{"compound": "Pd2NiSn", "space_group": "P4/mmm", "method": "HSEsol", "volume per atom [Å³/atom]": 14.4}
{"compound": "La4GeSi3", "space_group": "Pmm2", "system": "-0.75% biaxial strain in the (001) plane", "method": "HISS", "volume per atom [Å³/atom]": 25.7}
{"compound": "Sn2Si4GeC", "space_group": "Pm", "method": "PET-OMat-S (machine-learned potential)", "volume per atom [Å³/atom]": 21.3}
{"compound": "Hg3Cu7", "space_group": "C2/m", "method": "PET-OMAD-S (machine-learned potential)", "volume per atom [Å³/atom]": 14.0}
{"compound": "PtPd2Cu", "space_group": "P4/mmm", "method": "EAM (force field)", "volume per atom [Å³/atom]": 13.9}
{"compound": "Mg2YAsO6", "space_group": "R3", "system": "R3 order with 46% unlike pairs", "method": "MACE-MPA-0 (machine-learned potential)", "volume per atom [Å³/atom]": 10.9}
{"compound": "C2H6Zn", "space_group": "P21/c", "system": "at 2 GPa", "expt.": "C2H6Zn (P21/c) at ambient pressure: volume 10.61 Å³/atom (150 K, diffraction)", "method": "HSE06+D3", "volume per atom [Å³/atom]": 8.4}
{"compound": "InGaAsSb", "space_group": "P3m1", "method": "PBEsol", "volume per atom [Å³/atom]": 28.5}
{"compound": "Ba6SnO8", "space_group": "Fm-3m", "method": "rigid-ion Morse (force field)", "volume per atom [Å³/atom]": 20.9}
{"compound": "Ru7Ir", "space_group": "I4/mmm", "method": "PBEsol", "volume per atom [Å³/atom]": 13.5}
{"compound": "Al2Y3", "space_group": "P4/mmm", "system": "at 6 GPa", "method": "PET-OMAD-S (machine-learned potential)", "volume per atom [Å³/atom]": 22.2}
{"compound": "tetragonal perovskite KNbO3", "system": "+2% biaxial strain in the (110) plane", "expt.": "unstrained KNbO3 (P4mm): volume 12.98 Å³/atom (diffraction)", "method": "r2SCAN", "volume per atom [Å³/atom]": 13.3}
{"compound": "SnTiVN4", "space_group": "Cmc21", "method": "HSE06", "volume per atom [Å³/atom]": 10.1}
{"compound": "NbWS2Se2", "space_group": "P-3m1", "method": "r2SCAN+D3(BJ)", "volume per atom [Å³/atom]": 19.9}
{"compound": "MnCoPd2Ge8", "space_group": "I4mm", "method": "PBEsol", "remark": "not the ground state", "volume per atom [Å³/atom]": 15.6}
{"compound": "Ga5NPAs3", "space_group": "P1", "system": "Cm order with 42% unlike pairs", "method": "PET-OMat-S (machine-learned potential)", "volume per atom [Å³/atom]": 20.3}
{"compound": "MoPd3Si2", "space_group": "P4/mmm", "method": "r2SCAN-L", "volume per atom [Å³/atom]": 14.4}
{"compound": "PdFe5B2", "space_group": "Immm", "method": "r2SCAN", "volume per atom [Å³/atom]": 10.8}
{"compound": "Sn2Pb13Si", "space_group": "P3m1", "method": "PET-OMat-S (machine-learned potential)", "volume per atom [Å³/atom]": 41.0}
{"compound": "Ba2Bi2O5", "space_group": "Ima2", "system": "-3% biaxial strain in the (001) plane", "method": "r2SCAN", "volume per atom [Å³/atom]": 19.0}
{"compound": "Ba2Li2STeF2", "space_group": "P4mm", "method": "PBEsol", "volume per atom [Å³/atom]": 21.7}
{"compound": "HfV2Se6", "space_group": "C2/m", "method": "r2SCAN+rVV10", "volume per atom [Å³/atom]": 22.2}
{"compound": "TiMo2CrN4", "space_group": "P3m1", "method": "PBEsol", "volume per atom [Å³/atom]": 9.2}
{"compound": "Cs3SO4H", "space_group": "P-43m", "system": "+2% uniaxial strain along [111]", "method": "r2SCAN", "volume per atom [Å³/atom]": 23.9}
{"compound": "VIrRhCo", "space_group": "Pmmm", "system": "at 4 GPa", "method": "r2SCAN", "volume per atom [Å³/atom]": 12.5}
{"compound": "Al3GaNPAs2", "space_group": "Cm", "method": "PBEsol", "volume per atom [Å³/atom]": 18.5}
{"compound": "NaBrF6", "space_group": "R-3m", "method": "r2SCAN", "volume per atom [Å³/atom]": 15.1}
{"compound": "MgCdTe2", "space_group": "Amm2", "method": "PET-OMAD-S (machine-learned potential)", "volume per atom [Å³/atom]": 33.8}
{"compound": "AsSeI", "space_group": "C2/m", "expt.": "AsSeI (P21/c): volume 30.09 Å³/atom (diffraction)", "method": "MACE-MPA-0+D3(BJ) (machine-learned potential)", "volume per atom [Å³/atom]": 29.4}
{"compound": "C14Cl8S2", "space_group": "P21/c", "method": "r2SCAN+D3(BJ)", "volume per atom [Å³/atom]": 17.2}
{"compound": "normal spinel MgAl2O4", "system": "-0.5% biaxial strain in the (110) plane", "expt.": "unstrained MgAl2O4 (Fd-3m): volume 9.42 Å³/atom (diffraction)", "method": "rigid-ion Morse (force field)", "volume per atom [Å³/atom]": 9.3}
{"compound": "ZrIr2Si", "space_group": "Cmcm", "method": "r2SCAN", "volume per atom [Å³/atom]": 15.6}